At the GGA-PBEsol level, WTiNa2N4 in I-4, #82 (remark: doubtful) shows a reciprocal of the direction-averaged inverse hole effective mass of 1.451 m_e.
At the GGA-PBEsol level, YMg2SbO6 in R3, #146 ([0001]–[1-100] shear strain: +1.2%) (remark: doubtful) shows a reciprocal of the direction-averaged inverse hole effective mass of 3.376 m_e.
According to TASK, post-perovskite PtCaO3 ([100]–[010] shear strain: +0.75%) (remark: doubtful) has a reciprocal of the direction-averaged inverse hole effective mass of 2.153 m_e.
At the TASK level, Na3P (trisodium phosphide) in Pm-3m, #221 shows a reciprocal of the direction-averaged inverse hole effective mass of 1.845 m_e.
At the mBJ level, Ac2SeH4 in R-3m, #166 (remark: doubtful) shows a reciprocal of the direction-averaged inverse hole effective mass of 1.406 m_e.
According to rSCAN, Cs2N3Br in P4/mbm (remark: doubtful) has a reciprocal of the direction-averaged inverse hole effective mass of 3.274 m_e.
At the GLLB-SC level, CoHgCsH6 in P312, #149 (3 GPa) shows a reciprocal of the direction-averaged inverse hole effective mass of 0.976 m_e.
According to WC, Na3SeO4F in I4/mcm, #140 (remark: doubtful) has a reciprocal of the direction-averaged inverse hole effective mass of 2.361 m_e.
Experimentally, WSe2 (1H monolayer, P63/mmc) has a hole mass of 0.42 m_e (monolayer, doped, scanning SET compressibility). At the GFN1-xTB (tight binding) level, WSe2 in P-6m2 (remark: doubtful: it relaxed to a cell whose proportions differ from the given one's by over 8%) shows a reciprocal of the direction-averaged inverse hole effective mass of 0.921 m_e.
At the PBEsol+D3 level, AuS2Cl in C2221, #20 (+1% [100] uniaxial strain) shows a reciprocal of the direction-averaged inverse hole effective mass of 1.565 m_e.
In the lab, unstrained CdS (P63mc) shows a hole mass of 0.8 m_e (density-of-states). At the r²SCAN level, zinc-blende CdS in F-43m (+0.75% shear strain between [110] and [001]) shows a reciprocal of the direction-averaged inverse hole effective mass of 0.351 m_e, an elastic strain energy of 0.116 meV per atom and a σ_shear of 0.194 GPa.
According to rVV10, AuLiBr2 in R-3m, #166 has a reciprocal of the direction-averaged inverse hole effective mass of 1.266 m_e.
According to r2SCAN+rVV10, AlGaZnS4 in I-4, #82 has a reciprocal of the direction-averaged inverse hole effective mass of 0.556 m_e.
According to PBEsol+SOC, InScBr6 in Fm-3m, #225 has a reciprocal of the direction-averaged inverse hole effective mass of 1.110 m_e.
At the GLLB-SC level, ZrCaSeO6 in P312, #149 ((11-20) biaxial strain, ε = +1.6%) (remark: doubtful) shows a reciprocal of the direction-averaged inverse hole effective mass of 6.465 m_e.
According to GLLB-SC, BiInNa2I6 in R3, #146 ((0001) biaxial strain, ε = +1%) has a reciprocal of the direction-averaged inverse hole effective mass of 0.530 m_e.
At the r²SCAN level, SrCaSnPbTe4 in P2/m shows a reciprocal of the direction-averaged inverse hole effective mass of 0.295 m_e.
According to r2SCAN-L, cinnabar-type mercury monoxide ((10-10) biaxial strain, ε = -1.5%) (remark: doubtful) has a reciprocal of the direction-averaged inverse hole effective mass of 1.762 m_e.
At the HSE level, CsHS (cesium bisulfide) in P21/m, #11 (remark: doubtful) shows a reciprocal of the direction-averaged inverse hole effective mass of 1.315 m_e.
At the r2SCAN+rVV10 level, Ga3InP4 in P3m1, #156 ((10-10) biaxial strain, ε_∥ = -3%, ε_⊥ = 0) shows a reciprocal of the direction-averaged inverse hole effective mass of 0.336 m_e, an elastic strain energy of 27.40 meV per atom and a mean in-plane normal stress in the tension-positive convention of -7.139 GPa.
At the LDA level, Pb3MgSe2Te2 in R3m, #160 shows a reciprocal of the direction-averaged inverse hole effective mass of 0.164 m_e.
According to GGA-PBEsol, GaScLa2O6 in C2/m, #12 has a reciprocal of the direction-averaged inverse hole effective mass of 1.252 m_e.
According to MS0, Bi2AcLi3 in P-3m1, #164 (remark: doubtful: the gap is so narrow that the bands may be inverted) has a reciprocal of the direction-averaged inverse hole effective mass of 0.163 m_e.
At the GGA-PBEsol level, GaAl2PAs2 in Imm2, #44 shows a reciprocal of the direction-averaged inverse hole effective mass of 0.254 m_e.
According to rVV10, C2H9N11O8 in C2/c (at 0.5 GPa) (remark: doubtful: two programs disagree under rVV10) has a reciprocal of the direction-averaged inverse hole effective mass of 5.514 m_e.
According to rev-vdW-DF2, PtZrS4 in P2/m, #10 ((100) biaxial strain, ε = -1%) has a reciprocal of the direction-averaged inverse hole effective mass of 0.576 m_e, an elastic strain energy of 1.901 meV per atom and a mean in-plane normal stress in the tension-positive convention of -1.432 GPa.
According to r2SCAN+D4, CBr4N2S3 in Pna21 (at 2 GPa) has a reciprocal of the direction-averaged inverse hole effective mass of 2.317 m_e.
At the r2SCAN+D3(BJ) level, CAuClSe in Cmcm (-1% biaxial strain in the (010) plane) shows a reciprocal of the direction-averaged inverse hole effective mass of 1.120 m_e.
According to LDA, C10Cl4N4S4 in P21/c, #14 (remark: doubtful) has a reciprocal of the direction-averaged inverse hole effective mass of 8.950 m_e.
According to r²SCAN, La2Cs2TeSe3 in P3m1, #156 ((11-20) biaxial strain, ε = +1%) has a reciprocal of the direction-averaged inverse hole effective mass of 0.795 m_e, an elastic strain energy of 1.313 meV per atom and a mean in-plane normal stress in the tension-positive convention of 0.586 GPa.
According to r2SCAN+D3(BJ), C16H12N8Se2 in P-1, #2 (remark: doubtful) has a reciprocal of the direction-averaged inverse hole effective mass of 4.036 m_e.
According to GGA-PBEsol, Be4RbAs3 in P4/mmm, #123 (same cell size and shape as CsBe4As3) has a reciprocal of the direction-averaged inverse hole effective mass of 0.250 m_e.